KAg2Sb (Fm-3m) (on the lattice of KNa2Sb) was studied in HSE03, where its calculated energy gap equals 0.00 eV.
tiemannite (HgSe) was studied in SCAN, where its mean atomic volume equals 29.1 A^3/atom. When it is measured, the volume is 28.07 Å³/atom (diffraction).
ZrAuIn$_{2}$ (P4/mmm, no. 123) was studied in PBEsol, where its frequency of the lowest Γ-point optical mode (negative values denote imaginary frequencies) equals 62.03 cm^-1.
LaPdMnGe$_{2}$ (I$\bar{4}$m2, no. 119) was studied in r²SCAN, where its frequency of the lowest Γ-point optical mode (negative values denote imaginary frequencies) equals 72.91 cm^-1.
Within LDA, PbTaO$_{3}$ (Pm$\bar{3}$m, no. 221) is found to have a formation enthalpy of -2.41 eV atom⁻¹.
SrIn$_{2}$I$_{4}$ (C2/m, no. 12) (at 4 GPa) was studied in PBEsol, where its static k value equals 25.7.
Ca2Ti2SnSiO10 (C2) (+2.25% biaxial strain in the (010) plane) was studied in rigid-ion Morse (force field), where its frequency of the lowest Γ-point optical mode (negative values denote imaginary frequencies) equals 10.74 cm^-1.
La$_{2}$Co$_{3}$Ge (R$\bar{3}$m, no. 166) (on the lattice of La2Rh3Ge) was studied in rSCAN, where its average DOS within approximately ±0.2 eV of the Fermi level equals 0.797 states/eV per atom.
Within HSE06, WTi2Si6 (C222) is found to have a calculated energy gap of 0.00 eV.
YZn$_{2}$Si (Amm2, no. 38) (on the lattice of YZn2Ga) was studied in LDA, where its average DOS within approximately ±0.2 eV of the Fermi level equals 0.319 states/eV per atom.
Zn$_{2}$SbTe (Amm2, no. 38) (on the lattice of Cu2SbTe) was studied in HSE06, where its calculated energy gap equals 0.00 eV.
Within PBEsol, InAl$_{2}$Ga$_{2}$As$_{5}$ (Imm2, no. 44) is found to have a B$_{0}$ of 67 GPa.
ScSb$_{2}$Se$_{3}$SBr (Cm, no. 8) was studied in PBEsol, where its longitudinal wave velocity of the polycrystalline aggregate equals 3.156 km/s, its transverse wave speed c$_{T}$ in a polycrystalline solid equals 1.840 km/s and its Debye temperature (elastic) equals 208.1 K.
Within PET-OMAD-S+D3(BJ) (machine-learned potential), Mg2SSe (R-3m) (+1% biaxial strain in the (0001) plane, other dimensions held) is found to have a total energy per atom referenced to zero strain of 2.025 meV per atom and a mean in-plane normal stress in the tension-positive convention of 1.765 GPa.
Within r2SCAN0, Pb7SnSe8 (P4/mmm) (on the lattice of Pb7SnS8) (remark: doubtful: the k-mesh, or the interpolation on it, may be too coarse) is found to have a calculated energy gap of 0.70 eV.
Within vdW-DF-cx, MgSnSe2 (P-3m1) is found to have a mean atomic volume of 24.7 A^3/atom.